DFT-LDA gives Si a V/N of 20 Å^3/atom. In experiments on Si (Fd-3m), the volume is 20.02 Å³/atom (diffraction).
RPBE gives ZrMoO4F2 [Pmmm] an E_f of -2.6 eV atom⁻¹.
DFT (PBE) gives HfSiO4 [Pmc21] an electron effective mass m* of 0.65 m₀.
DFT (PBEsol) predicts that a 2D slab of tantalum tin selenide TaSnSe4 has an average nearest-neighbor distance of 2.608 Å, an out-of-plane distance between the outermost atoms of 3.126 Å, a length of lattice vector a of 3.607 Å, a cell length b of 6.722 Å and a ⟨d_NN⟩ (Ta site, 6-fold coordination) of 2.590 Å.
DFT (PBE) gives ZrPdAuIn [P4mm] a V/N of 20 Å^3/atom.
DFT (PBE) predicts that SnPbSeTe [Pmm2] has a V/N of 32 Å^3/atom.
PET-OMat-S (machine-learned potential) predicts that PtTl4 intermetallic [Im-3m] has an E_f of 0.1 eV atom⁻¹.
optB86b-vdW predicts that the sodium scandium hafnium oxide NaScHf2O6 [I-42m] has a m_h* (harmonic average over directions) of 1.256 m₀.
PET-MAD-S 1.6 (machine-learned potential) gives CsCl-type CuZr (+2% isotropic strain within the (111) plane) a strain energy E_s of 6.106 meV atom⁻¹ and an average in-plane stress (tensile positive) of 2.886 GPa.
DFT (PBE) predicts that Mg3SSeTe [P3m1] (+1% axial strain along [11-20] at fixed cross-section) has a m_h* (harmonic average over directions) of 0.482 m₀, a strain energy E_s of 0.567 meV atom⁻¹ and a tension-positive uniaxial stress of 0.671 GPa.
DFT (PBE) gives ReMoS2Se2 [P3m1] (remark: doubtful: it includes the strain energy of another functional's geometry) an E_f of -0.5 eV atom⁻¹.
MACE-MPA-0 (machine-learned potential) gives Hg2SSe [Cm] a bulk modulus B_0 of 43 GPa.
GFN1-xTB (tight binding) predicts that Ga8P3As3Sb2 [Pm] (shear strain of +5.4% between the [001] and [010] directions) has a strain energy E_s of 4.970 meV atom⁻¹ and a shear component of the stress tensor of 1.203 GPa.
PBE+D3(BJ) gives the tungsten molybdenum selenide WMo3Se8 [Pmm2] (shear strain of +2.4% between the [100] and [010] directions) a m_h* (harmonic average over directions) of 0.904 m₀, a strain energy E_s of 0.803 meV atom⁻¹ and a shear component of the stress tensor of 0.533 GPa.
DFT (PBEsol) predicts that ferroelectric LiNbO3 [R3c] (-1.5% biaxial strain in the (11-20) plane) has a V/N of 10 Å^3/atom. Experiment gives unstrained LiNbO3 (R3c) a volume of 10.61 Å³/atom (293 K, diffraction).
PBE+D3(BJ) predicts that Bi8Se3S [P3m1] has a DOS within ~0.4 eV of E_F of 0.438 states/eV per atom.